DFT results

spinel Sc2ZnSe4
functional: r²SCAN
computed direct gap Eg^dir: 0.52 eV
lab value: band gap = 1.35 eV (powder, diffuse reflectance)

FeNiYCaO6 (space group Pc, No. 7)
functional: r²SCAN+U
effective mass of electrons: 0.86 m0

Cu2Se3 (space group Cmc21, No. 36)
functional: r²SCAN+rVV10
average volume per atom: 19.9 Å³/atom

SnIr2O6 (space group P-31m)
functional: r²SCAN+rVV10
D_calc: 9.97 g/cc
decomposition energy (negative if stable): 194 meV atom⁻¹
cohesive energy Ec: 5.09 eV per atom
DOS(EF): 0.21 per eV per atom

Ni3MoTi4 (space group Pmma, No. 51)
functional: r²SCAN
magnetic moment: 0.00 μB/atom

Mo4HfC5 (space group R-3m, No. 166)
functional: r²SCAN
E_f: -0.24 eV per atom

Ti2Ba2Te5 (space group P2/c, No. 13)
functional: r²SCAN
D_calc: 5.35 g/cc
decomposition energy (negative if stable): 60 meV atom⁻¹
cohesive energy Ec: 4.11 eV per atom
DOS(EF): 0.25 per eV per atom

TiNbNi2 (space group Pm)
functional: r²SCAN
maximum local magnetic moment: 0.25 μ_B
magnetisation μ0M: 0.00 T
abs((N_↑ − N_↓)/(N_↑ + N_↓)) at EF: 0.00 %

VPd5Se (space group P4/mmm)
functional: r²SCAN
E_f: -0.25 eV per atom

FeNbO2F4 (space group Cmmm)
functional: r²SCAN+U+rVV10
E_f: -2.71 eV per atom

Fe3YSi2 (space group P6/mmm, No. 191)
functional: r²SCAN
D_calc: 6.03 g/cc
decomposition energy (negative if stable): 35 meV atom⁻¹
cohesive energy Ec: 5.03 eV per atom
DOS(EF): 0.20 per eV per atom

Tc3Ti5Sr8O24(001) surface (space group Pmmm, No. 47)
functional: r²SCAN+U
remark: may be polar
specific surface energy: 1.30 J m-2